Simulation summary

- LaNb3O9 (lanthanum niobium oxide) [Pna21, #33]: DFT-HSE06 calculated lowest direct bandgap 3.67 eV
- Ni6RuPt5 intermetallic [Pmmm, #47]: DFT-r2SCAN shear elastic modulus 95 GPa, Young modulus 250 GPa
- KPtSn intermetallic [Pnma, #62], (1 0 1) facet: DFT-r2SCAN r²SCAN adsorption energy of O 0.14 eV, r²SCAN adsorption energy of CO -1.51 eV, r²SCAN adsorption energy difference ΔE_O − ΔE_CO 1.65 eV
- PbHf7O16 (lead hafnium oxide) [P1, #1], (1 0 0) facet: DFT-r2SCAN (remark: may be polar) surface energy σ 1.45 J/m2
- ordered K1.5Na0.5Ni2Si2O7(10-11) slab [P312, #149]: r²SCAN+U surface energy σ 0.83 J/m2
- NiHfO3 (nickel hafnium oxide) [R3c, #161]: DFT-HSE06 calculated band gap E_g 5.21 eV
- Ca2NiPd2 [Immm], interstitial H: DFT-r2SCAN E_b of one added H atom 0.23 eV, relaxation volume of one H interstitial 3.8 Å³, net spin moment change of the simulation cell after inserting one hydrogen atom 0.00 μ_B
- Ti2Ir2SnTe (titanium iridium tin telluride) [I-42d, #122], (1 0 3) facet: DFT-r2SCAN surface energy σ 1.79 J/m2
- LaSc2S4 (lanthanum scandium sulfide) [Cmcm, #63]: DFT-r2SCAN calculated density 3.98 g cm⁻³, decomposition energy (negative if stable) 3 meV/atom, cohesive energy (E_coh) 5.71 eV atom⁻¹, electronic DOS g(E_F) 0.33 per eV per atom
- SrCuC (strontium copper carbide) [P-3m1, #164], dilute-limit O incorporation: DFT-r2SCAN E_sol(O_C) 2.09 eV, enthalpy of solution of O substituting for C at the solubility limit 7.91 eV, volume change per O atom substituting for C -3.3 Å³
- SrCu2O2 (strontium copper oxide) [I41/amd, #141]: r²SCAN, over all directions conduction-band effective mass 0.48 m_0
- Bi2S3 [R-3m]: r²SCAN+D4 cell volume per atom 26.4 Å³ per atom; vs experiment: Bi2S3 (Pnma): volume 24.91 Å³/atom (diffraction)
- chalcopyrite ZnSiP2: r²SCAN+rVV10 calculated density 3.44 g cm⁻³, decomposition energy (negative if stable) -161 meV/atom, cohesive energy (E_coh) 3.79 eV atom⁻¹; vs experiment: density 3.39 g/cm³ (X-ray)
- ordered MgTe0.25Se0.75 [R-3m, #166], start: r²SCAN: GW (G₀W₀@r²SCAN) calculated band gap E_g 1.80 eV
- Ti2W2C3 [Cmmm]: DFT-PBEsol bulk modulus B_0 283 GPa
- BaLa3Al4O12 (barium lanthanum aluminum oxide) [Im-3m, #229], (4 1 1) facet: DFT-r2SCAN surface energy σ 1.36 J/m2